Computed values

Task: estimate the LDA (VWN) result for Nb3Ta2Mo4 [P-3m1] (remark: doubtful).
Answer: density of states N(E) averaged over approximately EF ± 0.2 eV 0.665 states/eV per atom

Task: estimate the MEAM (force field) result for D022-Ni3Ti.
Answer: average volume per atom 12 Å³/atom
In the lab, Ni3Ti (P63/mmc) shows a volume of 11.67 Å³/atom (diffraction).

Task: estimate the PET-OMat-S (machine-learned potential) result for PbZn2Pd8 [C2/m].
Answer: formation enthalpy -0.3 eV per atom

Q: What does MS-B86bl give for Pb3CdSe4 [P4/mmm]?
A: The density of states N(E) averaged over approximately EF ± 0.2 eV is 0.015 states/eV per atom.

Task: estimate the DFT (r2SCAN) result for Fe2AlSi [P4/mmm].
Answer: lowest ω_opt(Γ) (< 0 if imaginary) 222.1 cm⁻¹

Q: What does DFT (PBEsol) give for TaRuCoGa [F-43m] (+1% biaxial strain in the (111) plane)?
A: The average volume per atom is 14 Å³/atom.

Q: What does DFT (PBEsol) give for CoFeNd2O6 [P4/mmm] (under 15 GPa pressure)?
A: The highest spin magnetic moment among all atomic sites is 2.899 Bohr magnetons.

Q: What does TASK give for CO2 [P42/mnm] (under 1.5 GPa pressure) (remark: doubtful)?
A: The hole conductivity effective mass (directional harmonic mean) is 2.798 m0.

Q: What does PBEsol+SOC give for Ca2Ni3 [P-3m1]?
A: The density of states N(E) averaged over approximately EF ± 0.2 eV is 0.845 states/eV per atom.

Task: estimate the r2SCAN+rVV10 result for ordered SnReSe2.5Te1.5 [P3m1] (under 4 GPa pressure).
Answer: (V − V0)/V0 -7.745 %

Task: estimate the optB88-vdW result for WSc6O12 [R-3].
Answer: calculated min. direct gap 3.279 eV

Q: What does DFT (PBEsol) give for EuI2 [Pnma] (remark: doubtful)?
A: The hole conductivity effective mass (directional harmonic mean) is 5.601 m0.

Q: What does SevenNet-l3i5 (machine-learned potential) give for Al5CuRu5Nb [I-4m2]?
A: The average volume per atom is 14 Å³/atom.

Q: What does DFT (PBEsol) give for AlRbSe2O8 [P-3m1] (under 4 GPa pressure)?
A: The average electron effective mass is 0.49 m0.

Task: estimate the LC-ωPBE result for CuLi2PS4 [Pc].
Answer: calculated band gap 8.4 eV

Task: estimate the DFT (PBEsol) result for HfFe2Pd9 [P4/mmm] (+2% biaxial strain in the (110) plane).
Answer: relative change in the (110) interplanar spacing -1.482 %